DFT results

Crystal & Space group & System & Method & Remark & Result & experiment \\
\hline
SnSe & P21/m & -1% uniaxial strain along [100] & HSE & - & calculated smallest direct gap 0.968 eV & unstrained SnSe (orthorhombic, Pnma): smallest direct gap = 1.2 eV (300 K) \\
La$_{12}$AlSn$_{3}$ & P4/mmm, No. 123 & - & BEEF-vdW & - & enthalpy of formation -0.40 eV per atom & - \\
δ-tripotassium hexafluoroaluminate & - & +1% biaxial strain in the (001) plane & SevenNet-l3i5 (machine-learned potential) & - & total energy per atom referenced to zero strain 0.926 meV per atom; average in-plane stress (tensile positive) 0.878 GPa & - \\
MgTaRh2 & P4/mmm & - & SevenNet-0 (machine-learned potential) & doubtful: it relaxed to a cell whose proportions differ from the given one's by over 8% & Voigt–Reuss–Hill shear modulus 24.50 GPa; isotropic Young's modulus in the Voigt–Reuss–Hill (VRH) scheme 68.56 GPa; elastic constant C$_{11}$ 134.3 GPa; elastic constant C$_{12}$ 80.53 GPa; elastic constant C$_{13}$ 114.9 GPa; elastic constant C$_{33}$ 188.9 GPa & - \\
V$_{4}$C$_{2}$SnPb & P$\bar{6}$m2, No. 187 & - & GGA-PBEsol & - & average volume per atom 13.6 A^3/atom & - \\
NiCo6In & P4/mmm & - & MACE-MPA-0 (machine-learned potential) & - & K$_{0}$ 170 GPa & - \\
Nb5Si3 & I4/mcm & - & r2SCAN+SOC & - & DOS near E$_{F}$ (about ±0.4 eV) 0.394 states/eV per atom & - \\
Rb$_{2}$Ga$_{2}$As$_{2}$O & C2/m, No. 12 & - & HSE & - & ρ$_{calc}$ 4.561 g cm⁻³; average nearest-neighbor distance 2.401 Å; cell parameter a 12.18 Å; lattice constant b 4.059 Å; unit-cell edge length c 8.121 Å; conventional-cell β 120.3 ° & - \\
MgMnCoPt & F-43m & - & rMS-RPBEl & - & calculated electronic band gap 0.00 eV & - \\
LiGeBiSe$_{3}$ & P3m1, No. 156 & - & GAM & - & minimum optical phonon frequency ω$_{min}$ at the Γ point (imaginary modes negative) 26.89 cm-1; one-third of the trace of the high-frequency dielectric tensor 11.84; long-wavelength refractive index n$_{∞}$ averaged over polarisation directions 3.441 & - \\
Sc$_{4}$Co$_{2}$NiZn & R$\bar{3}$m, No. 166 & +1.5% uniaxial strain along [1-100] & MACE-MPA-0 (machine-learned potential) & - & average volume per atom 16.2 A^3/atom & - \\
Ti$_{2}$Ga & Cmcm, No. 63 & +1.5% shear strain between [001] and [100] & r²SCAN & - & average nearest-neighbor distance 2.724 Å; shortest Ti–neighbor distance in the first coordination shell 2.705 Å; longest Ti–neighbour distance in the first coordination sphere 3.034 Å & - \\
ScSi$_{2}$ (scandium disilicide) & I4$_{1}$/amd, No. 141 & - & r2SCAN+D3(BJ) & - & DOS near E$_{F}$ (about ±0.2 eV) 0.373 states/eV per atom & - \\
CdMnOS & P4/nmm, No. 129 & on the lattice of CdCoOS & PBEsol+DMFT & - & largest local d moment surviving at long times in the paramagnet 4.638 μ_B; largest instantaneous d-shell magnetic moment 4.675 μ_B & - \\
Nb2AlC MAX phase & P63/mmc & +1.2% uniaxial strain along [11-20] & AM05 & - & DOS near E$_{F}$ (about ±0.2 eV) 0.400 states/eV per atom & - \\
Al2GaP2As & I4mm & - & revTPSS & - & enthalpy of formation -0.22 eV per atom & - \\
Sc2Te3 & Fddd & +0.5% biaxial strain in the (100) plane & vdW-DF2 & - & average volume per atom 33.1 A^3/atom & unstrained Sc2Te3 (Fddd): volume = 29.41 Å³/atom (298 K, diffraction) \\
Mg2Si & Fm-3m & - & RPA@r2SCAN & - & enthalpy of formation -0.22 eV per atom & formation enthalpy = -63.59 kJ/mol (cubic) \\
ordered Cd$_{0.125}$Hg$_{0.375}$Mg$_{0.5}$S$_{0.25}$Se$_{0.75}$ & Cm, No. 8 & -1% uniaxial strain along [010] & PBEsol+D3(BJ) & - & effective mass of electrons 0.08 m₀ & - \\
WPd$_{7}$ & I4/mmm, No. 139 & - & MACE-MPA-0 (machine-learned potential) & - & enthalpy of formation -0.08 eV per atom & - \\
open-framework Si (Si24) & Cmcm & +3.38% shear strain between [010] and [100] & LAK & - & calculated electronic band gap 1.01 eV & unstrained Si (orthorhombic o-Si24 (CAS zeolite type), Cmcm): band gap = 1.3 eV (quasidirect, approximate) \\
Ti$_{3}$Cu & Pm$\bar{3}$m, No. 221 & - & EAM (force field) & - & minimum optical phonon frequency ω$_{min}$ at the Γ point (imaginary modes negative) 158.2 cm-1 & - \\
Sb2STe2 & P2/m & +1% uniaxial strain along [010] & HSE06+D3 & - & cell parameter a 7.089 Å; lattice constant b 4.167 Å; unit-cell edge length c 10.33 Å; ρ$_{calc}$ 5.880 g cm⁻³; average nearest-neighbor distance 2.796 Å; shortest Sb–neighbor distance in the first coordination shell 2.608 Å & - \\
Ta5VAu2 & P-4m2 & - & GGA-PBEsol & - & enthalpy of formation -0.06 eV per atom & - \\
Ba$_{2}$SnI$_{6}$ & R$\bar{3}$m, No. 166 & - & rev-vdW-DF2 & - & enthalpy of formation -1.64 eV per atom & - \\
Sr$_{3}$MgFe$_{2}$O$_{9}$ & P$\bar{3}$m1, No. 164 & -4.5% biaxial strain in the (0001) plane & MACE-MPA-0 (machine-learned potential) & - & average volume per atom 11.4 A^3/atom & - \\
C$_{6}$H$_{14}$N$_{4}$O$_{4}$S$_{2}$ & P$\bar{1}$, No. 2 & at 2 GPa & r2SCAN+D3(BJ) & - & calculated electronic band gap 2.68 eV & - \\
Lu$_{2}$Zr$_{2}$S$_{7}$ & Fd$\bar{3}$m, No. 227 & - & MS0 & doubtful & hole eff. mass (directional harmonic avg.) 0.511 m₀ & - \\
Au$_{5}$CoNi$_{2}$ & I4/mmm, No. 139 & on the lattice of Ir5CoNi2 & PBEsol+DMFT & - & largest local d moment surviving at long times in the paramagnet 1.425 μ_B; largest instantaneous d-shell magnetic moment 1.744 μ_B; quasiparticle mass enhancement 1/Z 4.081 & - \\
InLaS$_{2}$ & R$\bar{3}$m, No. 166 & - & MACE-MPA-0 (machine-learned potential) & - & minimum optical phonon frequency ω$_{min}$ at the Γ point (imaginary modes negative) -41.61 cm-1 & - \\
BaRhO$_{6}$I & P312, No. 149 & - & r²SCAN & doubtful: two programs disagree under PBEsol & effective mass of electrons 1.25 m₀ & - \\
Sc$_{5}$Ge$_{3}$ & P6$_{3}$/mcm, No. 193 & +1.5% biaxial strain in the (0001) plane & r²SCAN & doubtful: the average over energy may be far from the value at the Fermi level itself, and can even change the other way & DOS near E$_{F}$ (about ±0.4 eV) 0.611 states/eV per atom & - \\